Calculations on Ge2Si3 [Imm2] (-0.5% uniaxial strain along [001]) with LDA yield a calculated band gap of 0.36 eV.

Calculations on Si2GeSn [P-4m2] (-0.5% biaxial strain in the (110) plane) with LDA yield an energy relative to the unstrained structure of 0.486 meV atom⁻¹ and an average in-plane stress (tensile positive) of -0.644 GPa.

With PBE+D3, we obtain for Cu2Ag5In3 [Pm] (at 1.5 GPa) a D(E) averaged from about 0.2 eV below to about 0.2 eV above E_F of 0.326 states/eV per atom.

When unstrained MnS (F-43m) is measured, the volume is 21.95 Å³/atom (diffraction). Calculations on MnS [R-3m] (+0.8% uniaxial strain along [0001]) with WC yield a V/N of 16.3 Å³ per atom.

Calculations on trigonal GeSiO4 [P-3m1, trigonal] with HSE06@PBE yield a calculated smallest valence-to-conduction band gap at the same k-point of 5.559 eV.

Calculations on tetragonal TiHfCN [P4/mmm, tetragonal] with MACE-MPA-0 (machine-learned potential) yield a lowest zone-centre optic mode frequency (negative when imaginary) of 184.1 cm-1.

With MACE-MPA-0 (machine-learned potential), we obtain for trigonal MnNiAs2 [P-3m1, trigonal] (-3.6% (0001) biaxial strain) (remark: not the ground state) an energy relative to the unstrained structure of 20.48 meV atom⁻¹ and an average in-plane stress (tensile positive) of -4.601 GPa.

Calculations on tetragonal GeSnO2 [P4mm, tetragonal] with HSE06@PBE yield a calculated smallest valence-to-conduction band gap at the same k-point of 2.612 eV.

Measurements on AgInW2O8 (P2/c) find a band gap of 3.12 eV (nanostructure, UV-vis diffuse reflectance). With LDA, we obtain for monoclinic AgInW2O8 [P2/c, monoclinic] a calculated band gap of 1.96 eV.

With PBEsol, we obtain for a sheet of CaI2 a valence band maximum below the vacuum level of 6.66 eV.

Calculations on AuSn8Sb [C222] (at 8 GPa) with LAK yield a V/N of 25.9 Å³ per atom.

Calculations on monoclinic Ge3Hf3N8 [Pm, monoclinic] with HSE06@PBE yield a calculated smallest valence-to-conduction band gap at the same k-point of 2.628 eV.